Compound	Space group	Case	Theory	Atomic volume [Å^3/atom]	observed
Cu₂AlSb	Pmn2₁, no. 31	+1.5% axial strain in the [001] direction	PET-OMat-S (machine-learned potential)	16.9	-
In₂GaP₃	P3m1, no. 156	-	MACE-MPA-0 (machine-learned potential)	24.8	-
MnPtNi6	P4/mmm	-	SevenNet-l3i5 (machine-learned potential)	11.5	-
chromium diantimonide	Fdd2, no. 43	-1.5% (010) biaxial strain	PBE	22.5	unstrained CrSb2 (Pnnm): volume 22.59 Å³/atom (diffraction)
LuLaRu₆Ge₄	P6/mmm, no. 191	under 3 GPa pressure	PET-OMat-S (machine-learned potential)	17.0	-
Cu3Si	P-6m2	-	PBEsol	11.9	-
HfWO5	Pmn21	-	PBEsol	14.1	-
B1 zirconium nitride	-	-	PBEsol	11.8	volume 11.99 Å³/atom (diffraction)
cubic perovskite barium zirconate	-	under 4.5 GPa pressure	LDA	14.0	BaZrO3 (Pm-3m) at ambient pressure: volume 14.73 Å³/atom (diffraction)
double perovskite Sr₂AlSbO₆	-	-	PBE+D4	11.9	-
Ge2SiC	P3m1	-	LDA	17.2	-
Au₆InSn	P4/mmm, no. 123	-	MACE-MPA-0 (machine-learned potential)	19.3	-